Calculated properties

We ran r2SCAN+rVV10 on orthorhombic MnNiGe and found that its crystal density is 7.94 g/cc, its energy of cohesion is 4.48 eV/atom and its electronic density of states at the Fermi level N(EF) is 0.42 per eV per atom. When BaNi2AsP in P4/nmm is calculated with r2SCAN, the K0 is 75 GPa. We ran HSE06 on KNaFeO(PO4) in P21/m and found that its largest local moment is 3.71 Bohr magnetons, its saturation magnetisation μ_0M_s is 0.00 T and its ferromagnetic stabilization energy relative to the lowest competing magnetic order is -248 meV per magnetic atom. We ran r2SCAN on AgTiF₆ in C2, monoclinic and found that its mean atomic volume is 14 Å³ per atom. Experiment gives AgTiF6 (P-1) a volume of 14.10 Å³/atom (diffraction). We ran PBEsol on K₂MnCl₆ (potassium hexachloromanganate(IV)) in Fm3̄m, cubic and found that its frontier d-band width W is 0.38 eV, its magnitude of the largest tight-binding hopping matrix element of the frontier d bands is 0.044 eV and its spread of the on-site energies of the frontier d orbitals is 0.00 eV. When FeMo₂O₄ in I4₁/amd, tetragonal is calculated with r2SCAN+U, the crystal density is 6.07 g/cc and the formation energy with respect to competing phases is -12 meV/atom. We ran HSE06 with spin-orbit coupling on Li3SbSe4 in P-43m and found that its energy gap Eg from the HSE06 hybrid functional with spin–orbit interaction is 2.89 eV, its valence-band-edge spin splitting calculated with HSE06 is 4 meV, its HSE06 valence-band-edge Rashba constant is 0.09 eV Å, its uniaxial share of the spin texture around the valence band maximum, calculated with HSE06 is 50 %, its HSE06-calculated overall uniaxial share of spin polarisation at the valence band edge is 33 % and its spin splitting at the bottom of the conduction band with the HSE06 hybrid functional is 0.000 meV. When Cd(OH)2 in Imm2 is calculated with r2SCAN+D4, the theoretical min. direct gap is 2.24 eV. We ran r2SCAN on NaSr₂NI₂ in P3̄m1, trigonal and found that its crystal density is 4.52 g/cc, its formation energy with respect to competing phases is 34 meV/atom and its energy of cohesion is 3.32 eV/atom. When Au3ScCl6 in C2/m is calculated with r2SCAN+D4, the crystal density is 5.79 g/cc and the formation energy with respect to competing phases is 52 meV/atom. We ran r2SCAN on SrBiCo2O6 in P1 and found that its mean atomic volume is 11 Å³ per atom. We ran r2SCANh on ordered Mg₀.₅Cd₀.₅S in Pmc2₁, orthorhombic and found that its theoretical min. direct gap is 3.35 eV, its crystal density is 3.49 g/cc and its formation energy with respect to competing phases is 12 meV/atom.